Simulation summary

According to MS2, D-type erbium(III) sulfide has a unit cell dimension a of 10.041 Å, a length of lattice vector b of 3.952 Å, a unit-cell parameter c of 17.429 Å and a lattice angle β of 98.65 deg. At the r2SCAN+D3 level, Pd₂ZrGa in Fm3̄m, cubic shows a unit cell dimension a of 6.376 Å. When it is measured, a = 6.375 Å (polycrystal, powder XRD). According to DFT (PBE), rock-salt PbTe in Fm-3m has a unit cell dimension a of 6.569 Å. In the lab, PbTe (Fm-3m) shows a = 6.454 Å (fcc, 298 K). At the SCAN level, CrB-type niobium monoboride shows a unit cell dimension a of 3.301 Å, a length of lattice vector b of 8.732 Å and a unit-cell parameter c of 3.160 Å. In experiments on it, a = 3.296, b = 8.722, c = 3.165 Å (polycrystal, 295 K, powder X-ray diffraction, on the paper's own axes). According to r2SCAN+rVV10, famatinite-type Cu₃SbSe₄ has a unit cell dimension a of 5.637 Å and a unit-cell parameter c of 11.226 Å. Measurements on it find a = 5.649, c = 11.243 Å (tetragonal permingeatite, ceramic, XRD). At the optB88-vdW level, SrHI₃O₉ in P2₁/c, monoclinic shows a unit cell dimension a of 7.078 Å, a length of lattice vector b of 15.975 Å, a unit-cell parameter c of 7.350 Å and a lattice angle β of 93.29 deg. According to hybrid DFT (HSE06), cubic diamond (carbon) has a unit cell dimension a of 3.546 Å. In the lab, C (Fd-3m) shows a = 3.57 Å (cubic, 298 K). At the DFT (r2SCAN) level, antifluorite magnesium silicide shows a unit cell dimension a of 6.341 Å. In experiments on it, a = 6.39 Å (fluorite, X-ray powder diffraction). At the B3LYP level, CsCl-type IrAl shows a unit cell dimension a of 3.017 Å. Experimentally, it has a = 2.987 Å (B2, Ir-rich, nominal 49 at.% Al, powder metallurgy alloy, XRD). At the r2SCANh level, NaInSe₂ in R3̄m, rhombohedral shows a unit cell dimension a of 3.989 Å and a unit-cell parameter c of 20.852 Å. In the lab, it shows a = 3.972, c = 20.89 Å (powder, X-ray diffraction). At the LAK level, CuSO₄·5H₂O in P1̄, triclinic shows a unit cell dimension a of 5.996 Å, a length of lattice vector b of 6.069 Å, a unit-cell parameter c of 10.561 Å, a lattice angle α of 77.25 deg, a lattice angle β of 82.44 deg and an angle between the a and b axes of 72.44 deg. When it is measured, a = 5.968, b = 6.096, c = 10.637 Å (single crystal, 100 K, single-crystal X-ray diffraction, on the paper's own axes). At the PBE+D3 level, FeB-type titanium monoboride shows a unit cell dimension a of 6.041 Å, a length of lattice vector b of 3.021 Å and a unit-cell parameter c of 4.510 Å. Experiment gives it a = 6.14, c = 4.57 Å (polycrystal, Debye-Scherrer X-ray powder diffraction, on the paper's own axes).